Calculations on NbW3S8 (P-6m2) with GFN1-xTB (tight binding) yield a compression modulus of 60 GPa.
With PET-OMat-S (machine-learned potential), we obtain for Rb₃Cl₂Br (P3̄m1, trigonal) a compression modulus of 15 GPa.
Calculations on NbN (niobium nitride) (Fm3̄m, cubic) (under 9 GPa) with MS2 yield a compression modulus of 365 GPa. When NbN (Fm-3m) is measured, the bulk modulus is 319 GPa (on a polycrystal).
Calculations on SnSiO4 (P21) with SevenNet-l3i5+D3(BJ) (machine-learned potential) yield a compression modulus of 28 GPa.